Simulation summary

LaPd2As2 in I4/mmm, (102) face | r²SCAN (remark: perhaps lowered by a distortion) | surface energy σ 0.84 J/m²
Li3PS4 in I-42m | r²SCAN | formation energy -1.07 eV/atom
BiAlSe3 in Cmc21 | r2SCAN+rVV10 | theoretical band gap 2.00 eV
LiH2SeI in P21 | the RPA on parting layers (on PBEsol's orbitals, with r2SCAN+D4's spacing and relaxation) | E_exf (RPA) 7.7 meV/Å^2
Na2TeO4 in Pbcn | HSE | formation energy -1.41 eV/atom; vs expt.: Na2TeO4 (phase not stated): formation enthalpy -1270.7 kJ/mol, or -1.8814 eV/atom (298 K)
ZrZn16Ge15As8P24 in P1 | r2SCANh | theoretical band gap 1.56 eV
Nd5Ir2 in C2/c | r²SCAN | formation energy -0.58 eV/atom
Zr8Pd3Ag in P4/mmm | r²SCAN | magnetic moment per atom 0.00 Bohr magnetons per atom
AgAlGeSe4 in I-4 | r2SCAN+rVV10 | magnetic moment per atom 0.00 Bohr magnetons per atom
Sc6O5 in C2/m | r2SCAN+rVV10 | volume per atom 12.0 A^3/atom
Cr2UO6 in P-31m | r2SCAN+rVV10 | ρ 7.34 g/cm3 | E_hull (compound itself excluded from the hull) -20 meV atom⁻¹ | cohesive energy Ec 6.26 eV/atom; vs expt.: Cr2UO6 (phase not stated): density 7.31 g/cm³ (calculated from X-ray cell, powder X-ray diffraction)
Tb2Ir2Hg in C2/c, (11-1) face | r²SCAN | surface energy σ 1.31 J/m²
Ba2Co(PO4)2 in P21/c, compare: mixture | DFT-LDA | V0 (LDA) 13.83 A^3/atom | LDA formation energy -2.721 eV/atom | maximum atomic moment m_max within the LDA 2.39 Bohr magnetons; vs expt.: volume 14.55 Å³/atom (diffraction)
Mn3FeGa2 in Cm | r²SCAN | elastic shear modulus 50 GPa | modulus of elasticity 127 GPa
Ta2Mo3 in I4/mmm, (110) face | r²SCAN | surface energy σ 2.96 J/m²
SrSiO3 in P-1 | r2SCAN+rVV10, averaged at 300 K | ⟨mh*⟩ 3.36 m₀
grossite (CaAl4O7) | r2SCAN for the defects, against the other code's G0W0 band edges | Fermi-level limit for hole doping measured upward from the one-shot GW valence band top 2.10 eV | n-type Fermi-level limit below the G₀W₀ conduction band edge -0.01 eV
AgAuTeS3 in P21/m, element: S, hole: whole | r2SCAN, with a whole hole | first inflection point of the S K-edge with a full core hole 2469.9 eV | S K-edge first-peak energy with a full core hole 2470.6 eV | full-core-hole (FCH) S 1s photoabsorption cross section at the lowest-energy peak 0.191 Mb | S K-edge XAS energy at maximum intensity, E_max (FCH) 2470.6 eV
hR24-WB3, Sb as a dilute alloying solute | r²SCAN | W-site substitutional solution enthalpy of Sb 6.17 eV | heat of solution of antimony on the tungsten sublattice at the solubility limit 6.17 eV | relaxation volume of Sb on the W site 6.6 Å³
Ba3ZrO5 in I4/mcm | r2SCAN+rVV10 | volume per atom 18.4 A^3/atom
Bi4V2O11 in P21/c | r²SCAN | ρ 7.53 g/cm3 | cohesive energy Ec 4.81 eV/atom
HfGeSe3 in Pnma | HSE | theoretical minimum direct band gap 1.33 eV | theoretical fundamental gap including spin–orbit effects 1.27 eV
Rh5In7 in I4mm | r²SCAN | magnetic moment per atom 0.00 Bohr magnetons per atom
BaIr3Ga2 in P6/mmm | r²SCAN | elastic shear modulus 76 GPa | modulus of elasticity 196 GPa